Q: What does DFT-r2SCAN give for tetragonal chalcocite (Cu2S) (uniaxial [110] strain of +0.5%) (remark: without LO-TO splitting)?
A: The top zone-centre optical mode is 323 cm^-1.

Q: What does DFT (LDA) give for Cd2SnSe2Te (I4/mmm)?
A: The calculated band gap is 0.00 eV.

Task: estimate the DFT-PBE result for SnO2 (P3221) (pressurized to 8 GPa).
Answer: mean atomic volume 13.3 A^3/atom
Measurements on SnO2 (P42/mnm) at ambient pressure find a volume of 11.91 Å³/atom (diffraction).

Q: What does MEAM (force field) give for CrCo2 (I4/mmm) (remark: without LO-TO splitting)?
A: The top zone-centre optical mode is 217 cm^-1.

Q: What does SevenNet-0 (machine-learned potential) give for Ti4VCrC4 (C2/m)?
A: The mean atomic volume is 11.3 A^3/atom.

Q: What does GLLB-SC give for Ge2SbScTe5 (P3m1) (uniaxial [1-100] strain of +2%)?
A: The reciprocal of the direction-averaged inverse hole effective mass is 0.141 m_e.

Task: estimate the PET-OMat-S (machine-learned potential) result for Sn2FeNbO6 (Amm2).
Answer: lowest zone-centre optic mode frequency (negative when imaginary) 72.56 cm^-1

Task: estimate the MACE-MPA-0 (machine-learned potential) result for HfMoCo2Si2 (Pmn21).
Answer: Hill-averaged shear modulus GH 99.10 GPa, polycrystalline Young's modulus (Hill) 258.6 GPa, Poisson's ratio (Hill) 0.304, longitudinal wave velocity of the polycrystalline aggregate 6.150 km s⁻¹, polycrystalline transverse sound velocity 3.261 km s⁻¹ and Debye temperature from elastic wave velocities 457.7 K

Task: estimate the PET-OMat-S (machine-learned potential) result for Lu2RhCoC2 (Pmmm) (+0.75% biaxial strain in the (100) plane).
Answer: energy relative to the unstrained structure 1.932 meV atom⁻¹ and average in-plane normal stress (+ tensile, − compressive) 2.678 GPa

Task: estimate the DFT (LDA) result for demicheleite-(Cl) (BiSCl).
Answer: reciprocal of the direction-averaged inverse hole effective mass 0.548 m_e

Task: estimate the DFT-PBEsol result for MgCdZn2O4 (Cm).
Answer: reciprocal of the direction-averaged inverse hole effective mass 0.501 m_e

Task: estimate the PBE+D3(BJ) result for ordered GaTe0.5Se0.5 (Cm) (applied [100]–[010] shear of +3%).
Answer: electronic density of states near the Fermi level (within about 0.2 eV) 0.017 states/eV per atom, energy relative to the unstrained structure 1.901 meV atom⁻¹ and shearing stress (τ) 0.762 GPa

Task: estimate the MACE-MPA-0 (machine-learned potential) result for La2FeAlO6 (P4/mmm).
Answer: K0 178 GPa

Task: estimate the PET-OMat-S (machine-learned potential) result for CaCoCl5 (C2/c).
Answer: lowest zone-centre optic mode frequency (negative when imaginary) -42.93 cm^-1

Task: estimate the DFT-PBE result for Dy2MnRu (P3c1).
Answer: mean atomic volume 22.1 A^3/atom

Task: estimate the MACE-MPA-0 (machine-learned potential) result for Zr3GeO8 (Cmmm) (lattice parameters set to Sn3GeO8 values).
Answer: K0 230 GPa